Simulation summary

Crystal	Space group	observed	Functional	Largest atomic moment [μB]	Magnetisation [T]	Lead of parallel spins over the best other order [meV per magnetic atom]
rhombohedral VCr3S6	R3	V0.25Cr0.75S1.5 (alloy, R-3): saturation moment per atom = 0.092 μB (5 K, SQUID)	r2SCAN	2.81	0.74	13